Simulation summary

[LDA] SrZrN2 [No. 166], ε_biax = -2.4% in the (0001) plane: E_strained − E_unstrained = 21.41 meV atom⁻¹, average in-plane normal stress (+ tensile, − compressive) = -10.26 GPa
[PBE] Sb3ScSe2Te4, two-dimensional (2D) nanosheet, cell parameters taken from Sb3GaSe2Te4: mean nearest-neighbour distance = 2.843 Å, out-of-plane distance between the outermost atoms = 7.146 Å, mean bond length between the Sc site and its 6 nearest neighbours = 2.876 Å
[r2SCAN+D3(BJ)] Zn2PBr [No. 156]: enthalpy of formation = -0.52 eV atom⁻¹
[r2SCAN] Ti4NbN5 [No. 87], ε_biax = +1.5% in the (001) plane: density of electronic states g(E) within roughly 0.2 eV on either side of the Fermi level = 0.376 states/eV per atom, E_strained − E_unstrained = 8.384 meV atom⁻¹, average in-plane normal stress (+ tensile, − compressive) = 9.224 GPa
[SCAN] GeSnSeTe [No. 187] (remark: doubtful: it includes the strain energy of another functional's geometry): enthalpy of formation = -0.10 eV atom⁻¹
[LDA] Pb2NBr [No. 166]: mean atomic volume = 22.1 Å3/atom
[HSE06@PBE] PbCdSe2 [No. 160]: calculated minimum vertical band gap = 2.193 eV
[MACE-MPA-0 (machine-learned potential)] Li3SeS2 [No. 123]: mean atomic volume = 15.7 Å3/atom
[PBEsol] SbFeO2F2 [No. 15], under 6 GPa: net magnetic moment μ = 0.00 μ_B/atom
[PBE+D3(BJ)] Pt4Se5Te3 [P3m1], +2% uniaxial strain along [1-100]: mean atomic volume = 21.4 Å3/atom
[PBEsol] Sr2PbTiO6 [No. 123]: calculated density = 6.480 g cm⁻³, mean nearest-neighbour distance = 2.140 Å, unit cell dimension a = 4.078 Å, lattice parameter c = 8.109 Å, mean bond length between the Pb site and its 6 nearest neighbours = 2.082 Å
[r2SCAN] CaTiN2 [No. 187]: enthalpy of formation = -1.06 eV atom⁻¹
[r2SCAN] Mg2SnSiN4 [No. 5]: mean atomic volume = 12.1 Å3/atom
[PBEsol] InGaN2 [No. 8], +3% strain along the [001] axis, no transverse cell relaxation: calculated energy band gap = 0.37 eV [measured: In0.5Ga0.5N (alloy, wurtzite, P63mc): band gap 1.75 eV (film, 295 K, optical absorption)]
[PBE] LaYRh6Sn4 [No. 191]: enthalpy of formation = -0.62 eV atom⁻¹
[PBEsol] Si5GeN8 [No. 6], ε_[010] = +1.2%, uniaxial: unit cell dimension a = 7.660 Å, unit cell dimension b = 2.974 Å, lattice parameter c = 7.683 Å, calculated density = 3.554 g cm⁻³, mean nearest-neighbour distance = 1.743 Å, d_min(N–first shell) = 1.721 Å
[PBE] TiNiSi [F-43m]: frequency of the lowest Γ-point optical mode (negative values denote imaginary frequencies) = 292.7 cm^-1
[PBE+D3(BJ)] MnC2O6 [No. 14], (001)-layered antiferromagnetic order: mean atomic volume = 14.0 Å3/atom [measured: MnC2O6 (C2/c): volume 14.68 Å³/atom (diffraction)]
[PBEsol] VO2 [No. 74], spin-restricted: unit cell dimension a = 3.830 Å, unit cell dimension b = 5.857 Å, lattice parameter c = 8.026 Å, calculated density = 3.059 g cm⁻³, mean nearest-neighbour distance = 1.788 Å [measured: VO2 (P21/c): density 4.65 g/cm³ (specific gravity)]
[PBE] Fe3N4 [No. 227], cell parameters taken from Fe3O4: largest local magnetic moment (spin contribution) = 2.825 Bohr magnetons
[PBE+D3(BJ)] TaMoSSe3 [No. 156]: unit cell dimension a = 3.320 Å, lattice parameter c = 12.51 Å, calculated density = 7.593 g cm⁻³, mean nearest-neighbour distance = 2.521 Å
[r2SCAN] Nb4VC5 [No. 166]: density of electronic states g(E) within roughly 0.2 eV on either side of the Fermi level = 0.406 states/eV per atom
[rVV10] TaSSe [No. 160]: mean atomic volume = 21.4 Å3/atom
[PET-OMat-S (machine-learned potential)] In3Ga2P5 [No. 160], ε_[11-20] = +1.5%, uniaxial: E_strained − E_unstrained = 1.468 meV atom⁻¹, axial stress under uniaxial loading (tensile positive) = 1.315 GPa
[PET-MAD-S 1.6 (machine-learned potential)] Nb3AsP2 [No. 8], Cm ordering, 25% unlike pairs (remark: without LO-TO splitting): highest phonon wavenumber at q = 0 (without LO–TO splitting) = 377 cm^-1
[PBE] Dy2La3CoPb3 [P63/mcm]: mean atomic volume = 30.0 Å3/atom
[LDA] AgTaP2 [No. 166]: density of electronic states g(E) within roughly 0.2 eV on either side of the Fermi level = 0.354 states/eV per atom, ⟨v_F⟩ = 3.938 10⁵ m/s
[PBEsol] HfZrTiN3 [P3m1], +1% biaxial strain in the (0001) plane, other dimensions held: density of electronic states g(E) within roughly 0.2 eV on either side of the Fermi level = 0.348 states/eV per atom, E_strained − E_unstrained = 4.024 meV atom⁻¹, average in-plane normal stress (+ tensile, − compressive) = 6.067 GPa
[PBE] PbZn2PSb [No. 99], under 2 GPa: density of electronic states g(E) within roughly 0.2 eV on either side of the Fermi level = 0.401 states/eV per atom
[PBE] Ca3SiO [No. 74], ε_biax = +1% in the (001) plane: E_strained − E_unstrained = 1.566 meV atom⁻¹, average in-plane normal stress (+ tensile, − compressive) = 1.277 GPa
[PET-OMat-S (machine-learned potential)] LaNiGa2 [No. 65], +3.6% strain along the [010] axis, no transverse cell relaxation: E_strained − E_unstrained = 11.17 meV atom⁻¹, axial stress under uniaxial loading (tensile positive) = 4.750 GPa
[LDA] MgBe2As2 [No. 164]: calculated minimum vertical band gap = 2.486 eV